First-principles data

| Crystal | Symmetry | System | Theory | Remark | Result | measured |
|---|---|---|---|---|---|---|
| CuGaPCl | I2_12_12_1, #24 | (001)-plane biaxial strain: -1.5% | PBE | - | hole mass (harmonic mean over directions) 0.646 m_e; energy relative to the unstrained cell 2.176 meV/atom; mean in-plane stress, positive in tension -0.948 GPa | - |
| ordered Mg0.5Zn0.5O | P-4m2, #115 | under 12 GPa | PBEsol | - | volume 11.0 Å³/atom | - |
| Sr3HfTiO7 | I4mm | -1.2% uniaxial strain along [100] | PBEsol | - | energy relative to the unstrained cell 1.853 meV/atom; uniaxial stress, positive in tension -3.479 GPa | - |
| infinite-layer CaCuO2 | - | - | r2SCAN | - | density of states at the Fermi level 0.171 states/eV per atom; mean Fermi velocity 6.858 10⁵ m/s | - |
| ZnTe | P6_422, #181 | - | PBE+D3(BJ) | without LO-TO splitting | highest zone-center phonon 202 cm-1 | ZnTe (F-43m): highest zone-centre phonon = 176.8 cm⁻¹ (inelastic neutron scattering at room temperature) |
| PdMg4 | Ccce, #68 | - | PBE | - | density of states within about 0.2 eV of the Fermi level 0.415 states/eV per atom | - |
| Cs2Al2SO3 | R-3m, #166 | (0001)-plane biaxial strain: +0.75% | HSE06@PBE | - | computed smallest direct gap 4.655 eV | - |
| vacancy-ordered double perovskite Cs2TeCl6 | Fm-3m | -2% biaxial strain in the (001) plane | PBEsol | - | lowest optical phonon at the zone centre (negative if imaginary) 40.85 cm⁻¹; mean electronic relative permittivity 3.474; long-wavelength refractive index (mean over directions) 1.864; birefringence (extraordinary less ordinary index) -0.003 | - |
| GaAl3N4 | P-43m | - | LDA | - | hole mass (harmonic mean over directions) 0.970 m_e | - |
| ordered Mg0.5Zn0.5GeO3 | R3, #146 | - | SevenNet-0+D3(BJ) (machine-learned potential) | - | formation energy -1.97 eV/atom | - |
| vacancy-ordered double perovskite Rb2SeBr6 | - | - | PBE | - | formation energy -1.03 eV/atom | - |
| Si | - | - | LDA | - | Poisson's ratio (Hill average) 0.231; Vickers hardness (empirical estimate) 9.545 GPa; longitudinal speed of sound in a polycrystal 8.739 km/s; transverse speed of sound in a polycrystal 5.168 km/s; elastic Debye temperature 631.0 K | Poisson's ratio = 0.22 (298 K), microindentation hardness = 1150 kgf/mm², or 11.28 GPa, longitudinal speed of sound = 8.6 km/s, transverse speed of sound = 5.84 km/s (approximate), Debye temperature = 625 K (diamond type) |
| AsTe | Fm-3m, #225 | (001)-plane biaxial strain: -1% | PBEsol | without LO-TO splitting | highest zone-center phonon 160 cm-1 | - |
| MoReSn2S8 | Pmm2 | -0.5% uniaxial strain along [001] | rev-vdW-DF2 | - | lattice constant a 3.324 Å; lattice constant b 11.96 Å; lattice constant c 6.236 Å; density 5.199 g/cm³; mean distance to the nearest neighbour 2.444 Å; shortest distance from Re to its first shell of neighbours 2.388 Å | - |
| TaW3Se5Te3 | Pm, #6 | [100] axis strained uniaxially by -0.75% | PBE+D3(BJ) | - | longest distance from Te to its first shell of neighbours 2.772 Å; mean transverse strain 0.133 % | - |
| WTe2 | - | sheet, +1.6% biaxial strain in its plane | PBEsol | - | mean distance to the nearest neighbour 2.740 Å; height between the outermost atoms 4.127 Å; shortest distance from W to its first shell of neighbours 2.699 Å; longest distance from W to its first shell of neighbours 2.862 Å | - |
| Na2NiTiO4 | P2/m, #10 | (100)-plane biaxial strain: +1.5% | PBE | - | largest spin moment on one atom 1.554 μB; energy relative to the unstrained cell 3.019 meV/atom; mean in-plane stress, positive in tension 3.286 GPa | - |
| Pd6AlBi | P4/mmm, #123 | [001] axis strained uniaxially by -1% | r2SCAN | doubtful | density of states within about 0.2 eV of the Fermi level 0.271 states/eV per atom | - |
| SnHf3O8 | P3m1, #156 | (10-10)-plane biaxial strain: -2% | PBEsol | - | lattice constant c 10.09 Å; density 3.711 g/cm³; mean distance to the nearest neighbour 1.921 Å; shortest distance from Hf to its first shell of neighbours 1.910 Å; longest distance from Hf to its first shell of neighbours 1.937 Å; strain normal to the (10-10) plane 2.835 % | - |
| PbV2SnO7 | Ima2, #46 | - | PBE+U | - | formation energy -2.11 eV/atom | - |
| ordered Hf0.5Ti0.5SiO4 | Pmmm, #47 | -4.5% (010) biaxial strain, out-of-plane dimension fixed | PBEsol | - | computed band gap 1.39 eV | - |
| CdZn2Te3 | C222_1, #20 | (100)-plane biaxial strain: +1.5% | r2SCAN | - | longest distance from Zn to its first shell of neighbours 2.680 Å; strain normal to the (100) plane -1.790 % | - |
| MnVCS | P3m1, #156 | - | PBEsol | - | density of states within about 0.2 eV of the Fermi level 0.688 states/eV per atom; spin polarisation near the Fermi level 17.80 %; largest spin moment on one atom 2.000 μB | - |
| ordered HgS0.5Te0.5 | P4/mmm, #123 | - | SevenNet-l3i5 (machine-learned potential) | - | volume 25.7 Å³/atom | - |